{"compound": "B2 HfCo", "space_group": "Pm-3m", "method": "PBEsol", "remark": "not the ground state", "lattice constant a [Å]": 3.111, "mass density [g/cc]": 13.10, "mean nearest-neighbour distance [Å]": 2.694, "minimum distance from Co to its nearest neighbors [Å]": 2.694, "distance from cobalt to the furthest atom in its first coordination sphere [Å]": 2.694, "experiment": "a = 3.164 Å (diffraction)"}
{"compound": "Ta₃VO₁₀", "space_group": "Pm", "system": "at 5 GPa", "method": "PBEsol", "lattice constant a [Å]": 3.850, "lattice parameter b [Å]": 3.752, "unit-cell edge length c [Å]": 12.60, "mass density [g/cc]": 6.880, "mean nearest-neighbour distance [Å]": 1.842}